## NiAs-type SnAu
the RPA on formation and cohesion (on r2SCAN's orbitals) results
remark: from white Sn
RPA-calculated E_form: -0.153 eV per atom
measured: formation enthalpy = -30.5 kJ/mol (at 273 K, by metal solution calorimetry)

## B4 MgSe
DFT-r2SCAN results
mass density: 3.26 g cm⁻³
ΔE vs. competing phases: -728 meV per atom
cohesive energy: 3.59 eV per atom
measured: MgSe (phase not stated): cohesive energy = 662 kJ/mol (heats of formation); MgSe (rock salt, Fm-3m): density = 4.21 g/cm³

## Tl2Sr2O5 (Ima2)
DFT-r2SCAN results
total magnetic moment per atom: 0.00 μB/atom

## 3R-ScAgO2
r2SCAN+rVV10 results
shear modulus: 38 GPa
modulus of elasticity: 106 GPa